compound & symmetry & system & functional & remark & result & experiment \\
\hline
ZrS2 & P63mc & (0001) in-plane biaxial strain of -0.5% & rev-vdW-DF2 & - & effective mass of electrons 0.64 m_e & - \\
Zr3Fe2Cu & Cmmm & - & MS-B86bl & doubtful: it includes the strain energy of another functional's geometry & E_form -0.18 eV/atom & - \\
Mg4PbP2Sb2 & P4/mmm & - & PET-OMat-S (machine-learned potential) & - & lowest Γ-point phonon frequency excluding acoustic modes (imaginary reported as negative) -41.82 cm^-1 & - \\
MnFe2Al & I4/mmm & - & AM05+SOC & - & magnetization M 0.00 μB per atom & MnFe2Al (Fm-3m): saturation moment per atom = 0.295 μB (spontaneous magnetisation) \\